First-principles data

| compound | space group | system | theory | remark | theoretical band gap Eg [eV] | expt. |
|---|---|---|---|---|---|---|
| Cd₆Pb₂SSe₇ | #8 | at the lattice parameters of Pb₂Sn₆Se₇S | hybrid DFT (HSE06) | - | 1.39 | - |
| Ag₄Cs₆KP₄Rb | #8 | - | DFT (LDA) | - | 0.88 | - |
| HgO | P3221 | +2% uniaxial strain along [11-20] | DFT (LDA) | - | 1.31 | unstrained HgO (Pnma): band gap 1.9 eV (powder) |
| C₁₀H₆S₂ | #2 | - | HSE06+D3(BJ) | - | 3.18 | - |
| C16H10O4S10 | P-1 | at 1 GPa | rVV10 | - | 0.56 | - |
| Bi₂Sb₂Se₃ | #166 | at the lattice parameters of Bi₂Sb₂S₃ | rev-vdW-DF2 | - | 0.00 | - |
| YTa7O19 | P-6c2 | - | CAM-B3LYP | - | 7.92 | - |
| Ge₃Pt₄Si | #160 | at the lattice parameters of Sn₄SiGe₃ | hybrid DFT (HSE06) | doubtful: a control may not isolate what it is meant to, or may not be quite as described | 0.00 | - |
| Al₅CoNiTi₄ | #6 | - | HISS | - | 0.00 | - |
| Co₇Cr | #187 | - | DFT-PBEsol | doubtful | 0.00 | - |
| CuO₂Pb | #65 | at the lattice parameters of CaCuO₂ | DFT (r2SCAN) | - | 0.00 | - |
| KNp₂Te₆ | #71 | (001)-plane biaxial strain: +3%, cell clamped out of plane | DFT-PBEsol | - | 0.00 | - |